First-principles data

Q: What does PBEsol+DMFT give for YVIr2Al in I-4m2, tetragonal?
A: The largest paramagnetic-state d-shell local moment at long times is 0.474 μB, the instantaneous d-shell moment (maximum over sites) is 1.881 μB and the mass enhancement m*/m is 1.211.

Task: estimate the PBEsol result for CsCuS in Cmcm.
Answer: calculated minimum direct band gap 1.460 eV

Q: What does LDA give for 2H-BaNiO3 in P63/mmc (-0.75% biaxial strain in the (10-10) plane)?
A: The calculated VBM–CBM gap is 1.02 eV.

Task: estimate the HISS result for Ca4Au2AsP in P2/m, monoclinic.
Answer: volume 28.0 Å³/atom

Q: What does PET-OMAD-S (machine-learned potential) give for ordered InAs0.5Sb0.5 in R-3m, rhombohedral?
A: The volume is 25.0 Å³/atom.

Task: estimate the BEEF-vdW result for NbWSe4 in Cm, monoclinic.
Answer: formation enthalpy -0.56 eV atom⁻¹

Q: What does rev-vdW-DF2 give for ZnGa2STe2Se in P1?
A: The calculated VBM–CBM gap is 0.75 eV.

Q: What does r2SCAN give for TiSTe in P3m1?
A: The calculated VBM–CBM gap is 0.00 eV.

Task: estimate the LDA result for InAl3PSb3 in R3m, rhombohedral (uniaxial [11-20] strain of -2%).
Answer: energy relative to the unstrained structure 3.003 meV/atom and σ (uniaxial, tension positive) -1.750 GPa

Q: What does r2SCAN give for ordered Mg0.5Hg0.5S in Pmc21, orthorhombic?
A: The harmonic average of the effective mass of holes over crystal directions is 0.567 m₀ and the ΔE relative to R-3m is -35.61 meV/atom.

Q: What does HSE06 give for In3Ni2 in Immm?
A: The D(E) averaged from about 0.2 eV below to about 0.2 eV above EF is 0.261 states/eV per atom.

Experimentally, unstrained SiO2 (P42/mnm) has a highest zone-centre phonon of 966.2 cm⁻¹ (Raman).
Q: What does PET-OMat-S+D3(BJ) (machine-learned potential) give for beta-cristobalite silicon(IV) oxide in I-42d, tetragonal (shear strain of +1.5% between the [110] and [001] directions) (remark: without LO-TO splitting)?
A: The top zone-centre optical mode is 1082 1/cm.